Computed values

orthorhombic Cu₂GeSTe₂ (space group Imm2, #44), +1.5% shear strain between [100] and [010] | r2SCAN meta-GGA | DOS within ~0.2 eV of EF 0.256 states/eV per atom | ΔE vs. the undeformed cell 0.322 meV atom⁻¹ | shear stress τ 0.289 GPa
La12PdAuIn4 (space group P-62m), -1.5% biaxial strain in the (0001) plane | r2SCAN meta-GGA | DOS within ~0.4 eV of EF 1.178 states/eV per atom | half-trace of the in-plane stress tensor (compression negative) -0.720 GPa
monoclinic ordered Co₃Si₀.₅Ge₁.₅ (space group Cm, #8) | r2SCAN meta-GGA (remark: doubtful: the average over energy may be far from the value at the Fermi level itself, and can even change the other way) | DOS within ~0.2 eV of EF 0.386 states/eV per atom
rhombohedral VCr₂CdO₆ (space group R3, #146), R3 order with 100% unlike pairs | HSE06 hybrid DFT | net magnetization 0.7 Bohr magnetons per atom
trigonal Ga₂Nb₄BC (space group P312, #149) | r2SCAN meta-GGA | a-axis lattice constant 5.481 angstrom | c lattice constant 13.61 angstrom | crystal density 7.512 g/cm^3 | avg. NN distance rNN 2.352 angstrom
Sr5Ga5Sn (space group P-6m2) | r2SCAN meta-GGA | computed band gap 0.0 eV
orthorhombic Mn₂NbZr₂ (space group Immm, #71) | PET-OMat-S (machine-learned potential) | Hill shear modulus 36.61 GPa | aggregate Young's modulus Y (VRH) 100.7 GPa | Hill-averaged Poisson ratio 0.375 | longitudinal wave speed cL in a polycrystal 5.023 km s⁻¹ | vt (polycrystal) 2.243 km s⁻¹ | elastic Debye temperature θD 289.8 K
orthorhombic Ga₂CaSe₂Te₂ (space group Cccm, #66) | PET-OMAD-S (machine-learned potential) (remark: without LO-TO splitting) | highest phonon wavenumber at q = 0 (without LO–TO splitting) 257 cm⁻¹
PtTl2F6 (space group P-3m1) | r2SCAN meta-GGA | elastic constant C33 42.86 GPa | elastic constant C44 12.57 GPa | Hill-averaged Poisson ratio 0.345 | longitudinal wave speed cL in a polycrystal 2.505 km s⁻¹ | vt (polycrystal) 1.218 km s⁻¹ | elastic Debye temperature θD 161.2 K
Mn5Ru (space group Amm2) | r²SCAN+rVV10 | cell volume per atom 11 Å³/atom
tetragonal Ga₂Ag₂Y (space group I4/mmm, #139) | DFT (PBEsol) | lowest zone-centre optic mode frequency (negative when imaginary) 70.46 cm⁻¹
SnGe3STeSe2 (space group Aem2) | r2SCAN meta-GGA (remark: doubtful: it includes the strain energy of another functional's geometry) | ΔEf -0.2 eV/atom
alpha-Fe, -2.4% uniaxial strain along [111], other dimensions held | LDA+SOC | computed band gap 0.0 eV; vs observed: unstrained Fe (Im-3m): band gap 0 eV (a metal, no gap)
HfSnPt2S8 (space group P2/m), -1% biaxial strain in the (001) plane | DFT-LDA | DOS within ~0.4 eV of EF 0.246 states/eV per atom
trigonal Sn₂CoPd₂Au (space group P3m1, #156) | DFT (PBEsol) (remark: without LO-TO splitting) | highest phonon wavenumber at q = 0 (without LO–TO splitting) 207 cm⁻¹
tetragonal PbCu₂Hf₂SiAs₂ (space group P4̄m2, #115) | HSE06 hybrid DFT | DOS within ~0.2 eV of EF 0.087 states/eV per atom
monoclinic BiBr₃ (space group P2₁/c, #14), -0.5% uniaxial strain along [010] | PBE0@PBE | computed band gap 4.1 eV
Heusler GaMnCo₂ (space group Fm3̄m, #225), -2.4% uniaxial strain along [110], other dimensions held | r2SCAN meta-GGA | DOS within ~0.2 eV of EF 0.529 states/eV per atom | mean carrier speed at the Fermi energy 2.326 10⁵ m/s | near-EF spin polarization 38.68 % | largest local spin magnetic moment μ_spin 2.789 μB; vs observed: unstrained GaMnCo2 (L21, Fm-3m): ordered moment 3 μB (for Mn)
tetragonal CoLi₅SeO₂ (space group P4/mmm, #123) | DFT (PBEsol) | cell volume per atom 13 Å³/atom
trigonal Ag₂Hg₇ (space group P3̄1m, #162) | PBEsol+D3(BJ) | DOS within ~0.2 eV of EF 0.323 states/eV per atom
tetragonal C₄H₁₂Cl₂CoN₂₀ (space group P4nc, #104), at 4 GPa | HSE06 hybrid DFT | lowest zone-centre optic mode frequency (negative when imaginary) 63.48 cm⁻¹
monoclinic AlNiCl₆ (space group C2/m, #12), +1.5% biaxial strain in the (100) plane | r²SCAN+rVV10 | a-axis lattice constant 11.62 angstrom | b-axis length 10.43 angstrom | c lattice constant 5.867 angstrom | crystal density 2.854 g/cm^3 | avg. NN distance rNN 2.265 angstrom | shortest Ni nearest-neighbour distance 2.216 angstrom
OsP4 (space group C2221) | DFT (PBEsol) | hole effective mass (harmonic mean over directions) 0.338 mₑ | Hill shear modulus 117.2 GPa | aggregate Young's modulus Y (VRH) 287.4 GPa | Hill-averaged Poisson ratio 0.226 | longitudinal wave speed cL in a polycrystal 6.994 km s⁻¹
monoclinic Ti₂Si₂O₇ (space group C2/m, #12), +1.5% uniaxial strain along [010] | MACE-MPA-0 (machine-learned potential) | cell volume per atom 11 Å³/atom